With DFT (LDA), we obtain for CN3Ti8 (Cmmm) a density of states within about 0.4 eV of the Fermi level of 0.539 states/eV per atom.

With optB88-vdW, we obtain for ReS8TiW2 (Pmm2) a density of states within about 0.4 eV of the Fermi level of 0.408 states/eV per atom.

Calculations on Ge3V (Pm-3n) with DFT (PBE) yield a density of states within about 0.4 eV of the Fermi level of 0.615 states/eV per atom, a spin polarisation near the Fermi level of -20.31 % and a largest spin moment on one atom of 1.396 μB.

Calculations on bismuth replacing niobium (next to 6 N) in CN2Nb2Ta (P3m1) (substitution level 1/8) with DFT (r2SCAN) yield a density of states within about 0.4 eV of the Fermi level of 0.384 states/eV per atom.

Calculations on a neutral titanium antisite on the silicon site in B27 titanium monosilicide (32 atoms per supercell) with DFT (PBE) yield a density of states within about 0.4 eV of the Fermi level of 0.558 states/eV per atom.

With DFT (PBEsol), we obtain for CdLi6Tl5 (P3m1) a density of states within about 0.4 eV of the Fermi level of 0.348 states/eV per atom.

Calculations on a neutral copper antisite on the cobalt site in CoCuSn2 (P-3m1) (36 atoms per supercell) with DFT (PBEsol) yield a density of states within about 0.4 eV of the Fermi level of 0.585 states/eV per atom.

Calculations on pyrite palladium diselenide with DFT (PBEsol) yield a density of states within about 0.4 eV of the Fermi level of 0.558 states/eV per atom.

With r²SCAN+rVV10, we obtain for Ti5Ga4 (P63/mcm) a density of states within about 0.4 eV of the Fermi level of 0.976 states/eV per atom.

With rVV10, we obtain for Hf3W3Mo2N8 (Pm) a density of states within about 0.4 eV of the Fermi level of 0.283 states/eV per atom.

Calculations on NiSi4Ti (P4/mmm) with r²SCAN+rVV10 yield a density of states within about 0.4 eV of the Fermi level of 0.303 states/eV per atom.

Calculations on a neutral Si vacancy in FeB-type LaSi (Pnma) (32-atom cell) with r²SCAN+D3(BJ)-ATM yield a density of states within about 0.4 eV of the Fermi level of 0.818 states/eV per atom.

With DFT (PBEsol), we obtain for lanthanum replacing strontium in β-strontium disilicide (I41/amd) (substitution level 1/10) a density of states within about 0.4 eV of the Fermi level of 0.283 states/eV per atom.

With PBE+D3(BJ), we obtain for BiMg2N4Sb (I-4m2) a density of states within about 0.4 eV of the Fermi level of 0.182 states/eV per atom.

With SCAN, we obtain for P substituting for S (site 3 of 4) in MoReS4 (P-1) (1 in 16) a density of states within about 0.4 eV of the Fermi level of 0.342 states/eV per atom.

Calculations on a neutral vacancy on the germanium sublattice in GeNbSiTi (Cm) (32 atoms per supercell) with DFT (PBE) yield a density of states within about 0.4 eV of the Fermi level of 0.587 states/eV per atom.

Calculations on a neutral vacancy on the arsenic sublattice in As4Mo5 (I4/m) (27 atoms per supercell) with DFT (LDA) yield a density of states within about 0.4 eV of the Fermi level of 0.591 states/eV per atom.

With DFT (PBEsol), we obtain for MoN6NbWZr3 (Cm) a density of states within about 0.4 eV of the Fermi level of 0.379 states/eV per atom and an energy of mixing from Zr3NbMo2N6 and Zr3NbW2N6 in the Cm structure of 6.378 meV/atom.

Calculations on Pt substituting for Pd (next to 3 Li, 1 Na and 8 Pd) in NaLiPd6 (C2/m) (under +2% of biaxial strain in the (001) plane ({101} on the underlying tetragonal axes), 4.17% Pt) with DFT (PBEsol) yield a density of states within about 0.4 eV of the Fermi level of 0.985 states/eV per atom.

With DFT (PBEsol), we obtain for phosphorus replacing arsenic in AsCNb2 MAX phase (P63/mmc) (substitution level 1/8) a density of states within about 0.4 eV of the Fermi level of 0.354 states/eV per atom.

Calculations on Mn substituting for Fe in C15 HfFe2 (Fd-3m) (1 in 16) with DFT (PBE) yield a density of states within about 0.4 eV of the Fermi level of 0.773 states/eV per atom, a spin polarisation near the Fermi level of 0.07 %, a net spin moment of the cell of 26.04 μB and a largest spin moment on one atom of 1.974 μB.

Calculations on boron replacing carbon in CGe2Si3 (I-4m2) (substitution level 1/5) with DFT (PBE) yield a density of states within about 0.4 eV of the Fermi level of 0.152 states/eV per atom.

With DFT (r2SCAN), we obtain for phosphorus replacing carbon (site 2 of 3) in C5Mo6 (C2/m) (substitution level 1/15) a density of states within about 0.4 eV of the Fermi level of 0.564 states/eV per atom.

Calculations on a neutral W vacancy in WRuN (P4/nmm) (24-atom cell) with DFT (PBEsol) yield a density of states within about 0.4 eV of the Fermi level of 0.523 states/eV per atom.

Calculations on a neutral Mo vacancy (12-fold site) in Mo3B2 (P4/mbm) (30-atom cell) with DFT (r2SCAN) yield a density of states within about 0.4 eV of the Fermi level of 0.467 states/eV per atom.

With DFT (PBEsol), we obtain for a neutral vacancy on the cobalt sublattice in CoPdTe4 (P2/m) (24 atoms per supercell) a density of states within about 0.4 eV of the Fermi level of 0.486 states/eV per atom.

Calculations on a neutral zirconium antisite on the cobalt site in AuCoZr4 (I422) (24 atoms per supercell) with DFT (PBE) yield a density of states within about 0.4 eV of the Fermi level of 1.303 states/eV per atom.

With DFT (PBEsol), we obtain for GeInMoS8Y (I-4m2) (remark: doubtful) a density of states within about 0.4 eV of the Fermi level of 0.265 states/eV per atom.

Calculations on Cu3Au-type MnNi3 with DFT (PBEsol) yield a density of states within about 0.4 eV of the Fermi level of 1.043 states/eV per atom, a spin polarisation near the Fermi level of 16.11 % and a largest spin moment on one atom of 3.063 μB. In the lab, it shows an ordered moment of 3.5 μB (for Mn, roughly).

Calculations on MnNbP (Pnma) with LDA (VWN) yield a density of states within about 0.4 eV of the Fermi level of 0.879 states/eV per atom, a spin polarisation near the Fermi level of -30.87 % and a largest spin moment on one atom of 0.827 μB. Experiment gives MnNbP (Pnma) an ordered moment of 1.2 μB (for Mn).

Calculations on V substituting for Hf (next to 1 C and 2 N) in Hf4CN (Cmmm) (6.25% V) with DFT (PBE) yield a density of states within about 0.4 eV of the Fermi level of 0.495 states/eV per atom.

Calculations on a neutral Si interstitial in Zr3Cu4Si2 (P31m) (27-atom cell) with DFT (PBE) yield a density of states within about 0.4 eV of the Fermi level of 0.400 states/eV per atom.